rhombohedral ordered Sn0.1Ge0.9 (R3m, No. 160) / DFT-PBEsol / lattice constant a: 4.081 Å / lattice constant c: 49.94 Å
monoclinic ordered GaTe0.25Se0.75 (P2/m, No. 10) / PBE+D3(BJ) / formation energy: -0.48 eV per atom
AlGaN2 (P3m1) / PBE0@PBE / calculated band gap: 4.87 eV
α-AlF3 (R-3c), neutral H interstitial, 32-atom cell, Al-rich / DFT-PBEsol / formation energy: 2.69 eV
BaSeO4 (Pnma), (100) surface, 13.7 Å film / LAK (remark: doubtful: it includes the strain energy of another functional's geometry) / surface energy: 0.64 J/m²
trigonal TiOTe (P3m1, No. 156), point defect Fe_Ti, 1 in 9 / DFT-PBEsol / density of states within about 0.4 eV of the Fermi level: 0.505 states/eV per atom / spin polarisation near the Fermi level: -12.70 % / net spin moment of the cell: 2.901 μB / largest spin moment on one atom: 2.781 μB
monoclinic barium selenite (P21/m, No. 11) / PBE0@PBE / calculated band gap: 5.96 eV
SnIn2GeO6 (R3) / SevenNet-0 (machine-learned potential) / volume: 13.3 Å³ per atom
Sn3GeSi2N8 (Pm) / r2SCANh / calculated widest gap near the Fermi level: 2.426 eV / calculated gap between filled and empty levels: 2.426 eV
trigonal ordered AlP0.5As0.5 (P3m1, No. 156) / DFT-HSE06 / calculated widest gap near the Fermi level: 2.017 eV / calculated gap between filled and empty levels: 2.017 eV
tetragonal ScCu2 (I4/mmm, No. 139), point defect Li_Cu, 1 in 18 / revPBE (remark: doubtful: it includes the strain energy of another functional's geometry) / substitution energy: 0.57 eV
monoclinic barium disulfide (C2/c, No. 15) / HSE06@PBE / calculated widest gap near the Fermi level: 2.604 eV / calculated gap between filled and empty levels: 2.604 eV; vs measured: BaS2 (C2/c): optical gap = 2.7 eV (give or take 0.1, taken as an indirect gap, at room temperature, from a Tauc plot of transmittance, on a polycrystalline film)
In4TeSeS2 (Cm), sheet, 2 layers / PBE0@PBE (remark: doubtful) / ionization energy: 6.55 eV
orthorhombic Mg2PtO4 (Imma, No. 74), point defect Sb_Mg (4-fold site), 1 in 8 / DFT (LDA) (remark: doubtful) / substitution energy: 4.81 eV
rhombohedral Zr3Si3N8 (R3, No. 146), point defect O_N (next to 3 Si), 1 in 16 / DFT-PBEsol / substitution energy: -0.45 eV
trigonal TaW2Mo2N5 (P3m1, No. 156), point defect C_N (next to 3 Mo and 3 W), 1 in 20 / DFT-PBE / density of states within about 0.4 eV of the Fermi level: 0.464 states/eV per atom
cubic Li3Ag (Fm-3m, No. 225), point defect V_Ag^{0}, 32-atom cell, Ag-rich / MACE-MPA-0 (machine-learned potential) / formation energy: 0.99 eV
rocksalt lead(II) sulfide / GW (G0W0 from PBE) / calculated band gap: 0.76 eV; vs measured: band gap = 0.4 eV (bulk)
(110)-oriented tetragonal CrCo surface (P4/mmm, No. 123), 5.2 Å film / DFT-PBEsol (remark: doubtful) / calculated band gap: 0.00 eV
trigonal ordered Ge0.375Si0.625 (P3m1, No. 156), point defect Ge_Si^{0} (site 3 of 5), 32-atom cell, Si-rich / SevenNet-l3i5 (machine-learned potential) / formation energy: -0.19 eV
hexagonal BaFe2Al9 (P6/mmm, No. 191), point defect Ba_i^{0}, 24-atom cell, from the pure elements / SCAN (remark: doubtful: it includes the strain energy of another functional's geometry) / formation energy: 5.36 eV
trigonal Hg3Zn3Te5Se (P31m, No. 157) / DFT-PBE / volume: 32.4 Å³ per atom
trigonal InGa2PSb2 (P3m1, No. 156) / DFT-PBE / density of states within about 0.2 eV of the Fermi level: 0.102 states/eV per atom
MgZnO2 (R3m), (11-20) surface, 6.5 Å film / DFT-PBE (remark: doubtful: it includes the strain energy of another functional's geometry) / surface energy: 1.13 J/m²
(11-20)-oriented trigonal ScYAlN3 surface (P3m1, No. 156), 7.9 Å film / DFT (LDA) / surface energy: 2.46 J/m²
orthorhombic CrSnO4 (Cmmm, No. 65) / PET-OMat-S (machine-learned potential) / volume: 11.3 Å³ per atom
Ti4Nb3Al9 (P4/mmm), Zr substituting for Ti (site 3 of 3), 1 in 8 / DFT-PBEsol / density of states within about 0.4 eV of the Fermi level: 0.631 states/eV per atom
GeSi2N4 (I-42d), neutral Ge-on-Si antisite, 28-atom cell / DFT-HSE06 / calculated widest gap near the Fermi level: 4.490 eV / calculated gap between filled and empty levels: 4.490 eV
Ca4Cl5F3 (P-43m) / WC (remark: doubtful) / hole mass (harmonic mean over directions): 0.996 m_e
trigonal MgZnSSe (P3m1, No. 156), point defect Mg_i^{0}, 48-atom cell / DFT-PBEsol / largest shift of a host atom: 2.622 Å
(100)-oriented tetragonal ordered Zr0.5Ti0.5O2 surface (I-4m2, No. 119), 5.8 Å film / HSEsol / electron affinity: 3.59 eV
orthorhombic ordered Hf0.25Zr0.75O2 (Pmm2, No. 25), point defect Y_Zr (site 2 of 2), 1 in 6 / optB88-vdW (remark: doubtful: the moment doesn't fit the electron count, so bands are partly filled on this k-mesh) / net spin moment of the cell: 0.656 μB / largest spin moment on one atom: 0.072 μB